Q: What does DFT-PBEsol give for Ni$_2$SiO$_4$ spinel (-1.5% biaxial strain in the (111) plane)?
A: The magnetic moment is 0.6 μB/atom.

Q: What does DFT-HSE06 give for NbSi$_4$GeC$_4$ (space group #8)?
A: The formation energy is 0.1 eV/atom.

Task: estimate the r2SCAN+rVV10 result for GeSb$_2$Te$_4$ (space group #160) (+2% uniaxial strain along [11-20]) (remark: without LO-TO splitting).
Answer: highest zone-center phonon 183 cm-1
In the lab, GeSb2Te4 (alloy, R-3m) shows a highest zone-centre phonon of 172.5 cm⁻¹ (film, Raman scattering at 633 nm).

Task: estimate the PBEsol+D3(BJ) result for zinc-blende BeSe (space group F-43m) (at 10 GPa).
Answer: mean electronic relative permittivity 6.335, long-wavelength refractive index (mean over directions) 2.517 and birefringence (extraordinary less ordinary index) 0.000
When BeSe (F-43m) at ambient pressure is measured, the electronic permittivity is 6.1.

Q: What does DFT-PBEsol give for Ta$_2$O$_5$ (space group #59) (-1.6% biaxial strain in the (100) plane)?
A: The volume is 14 Å³/atom.
As measured, unstrained Ta2O5 (Pmmm) has a volume of 12.73 Å³/atom (diffraction).

Q: What does DFT-HSE06 give for PdMg5 (space group P-62m)?
A: The volume is 20 Å³/atom.

Q: What does Stillinger-Weber (force field) give for CdHg$_3$ZnS$_5$ (space group #160) (at 2 GPa)?
A: The lowest optical phonon at the zone centre (negative if imaginary) is 36.02 cm⁻¹.

Q: What does DFT-PBEsol give for BaAuIn$_5$ (space group #123)?
A: The volume is 26 Å³/atom.

Task: estimate the MACE-MPA-0 (machine-learned potential) result for Sc$_2$CdGa (space group #225) (remark: without LO-TO splitting).
Answer: highest zone-center phonon 184 cm-1

Q: What does DFT-HSE06 give for Cs4H4S2TeSe (space group Cm)?
A: The formation energy is -0.8 eV/atom.

Q: What does PET-OMAD-S (machine-learned potential) give for Hf5Ga2C3 (space group R-3m)?
A: The elastic constant C44 is 106.4 GPa, the Poisson's ratio (Hill average) is 0.214, the longitudinal speed of sound in a polycrystal is 4.895 km/s, the transverse speed of sound in a polycrystal is 2.953 km/s and the elastic Debye temperature is 392.1 K.

Task: estimate the SevenNet-l3i5 (machine-learned potential) result for ScSbNi$_2$O$_6$ (space group #146) (-1.5% biaxial strain in the (11-20) plane, other dimensions held) (remark: not the ground state; without LO-TO splitting).
Answer: highest zone-center phonon 688 cm-1
As measured, unstrained ScSbNi2O6 (R3) has a highest zone-centre phonon of 723 cm⁻¹ (polycrystal, unpolarised Raman).

Task: estimate the GFN1-xTB (tight binding) result for InGa$_2$Al$_3$As$_6$ (space group #156) (remark: without LO-TO splitting).
Answer: highest zone-center phonon 357 cm-1

Task: estimate the DFT-r2SCAN result for Rb$_2$ZnCl$_4$ (space group #139).
Answer: volume 28 Å³/atom
In experiments on Rb2ZnCl4 (Pnma), the volume is 30.66 Å³/atom (diffraction).

Q: What does rev-vdW-DF2 give for Cs$_3$KH$_4$ (space group #221)?
A: The volume is 30 Å³/atom.

Task: estimate the DFT-r2SCAN result for Mg$_2$CdC$_3$N$_6$ (space group #12) (remark: doubtful).
Answer: electron effective mass 1.06 m_e

Task: estimate the DFT (LDA) result for MgHgS2 (space group R-3m).
Answer: formation energy -0.9 eV/atom

Task: estimate the DFT-HSE06 result for Cs$_3$OI (space group #221).
Answer: theoretical band gap 1.5 eV

Task: estimate the DFT-r2SCAN result for LiAgAl$_2$Se$_4$ (space group #121).
Answer: volume 24 Å³/atom

Q: What does MN12-SX give for TaVSi2P2 (space group P4mm) (on the lattice of TaVSi2As2)?
A: The density of states within about 0.2 eV of the Fermi level is 0.153 states/eV per atom.

Task: estimate the DFT (LDA) result for PdCuO2 (space group R-3m).
Answer: elastic constant C13 171.9 GPa, elastic constant C33 578.7 GPa, elastic constant C44 39.34 GPa, Poisson's ratio (Hill average) 0.377, longitudinal speed of sound in a polycrystal 5.871 km/s and transverse speed of sound in a polycrystal 2.610 km/s

Q: What does r2SCAN+rVV10 give for MnVCo$_6$Ga$_4$ (space group #12) (remark: doubtful)?
A: The density of states within about 0.4 eV of the Fermi level is 0.488 states/eV per atom, the spin polarisation near the Fermi level is 16.77 %, the largest spin moment on one atom is 3.303 μB and the energy of mixing from MnCo3Ga2 and VCo3Ga2 in the Cmmm structure is -17.05 meV/atom.

Q: What does PET-OMat-S (machine-learned potential) give for Ti$_3$W$_5$ (space group #65)?
A: The bulk modulus is 203 GPa.

Q: What does DFT-r2SCAN give for AuIrS$_2$ (space group #166)?
A: The volume is 19 Å³/atom.

Task: estimate the DFT-r2SCAN result for BGaAl3As5 (space group Imm2).
Answer: volume 21 Å³/atom

Q: What does PBEsol+DMFT give for WNi$_2$ (space group #71)?
A: The largest lasting moment of a d shell in the paramagnet is 0.049 μB, the largest instantaneous moment of a d shell is 1.046 μB and the mass enhancement of the quasiparticles is 1.202.

Q: What does DFT-HSE06 give for SrSnF6 (space group R-3) (on the lattice of BaSnF6) (remark: doubtful)?
A: The theoretical smallest direct gap is 7.140 eV.

Task: estimate the PET-OMat-S (machine-learned potential) result for KAlH$_2$ (space group #63).
Answer: volume 20 Å³/atom

Task: estimate the DFT-r2SCAN result for ScCuTe2 (space group P-421m) (remark: doubtful).
Answer: static dielectric constant 24

Task: estimate the DFT-r2SCAN result for Hf$_2$AlSi$_2$ (space group #12).
Answer: volume 17 Å³/atom

Q: What does rVV10 give for SnO (space group #29) (at 6 GPa)?
A: The lowest optical phonon at the zone centre (negative if imaginary) is 59.14 cm⁻¹.

Task: estimate the DFT-PBEsol result for SrCuIn$_2$Ge (space group #107).
Answer: formation energy -0.4 eV/atom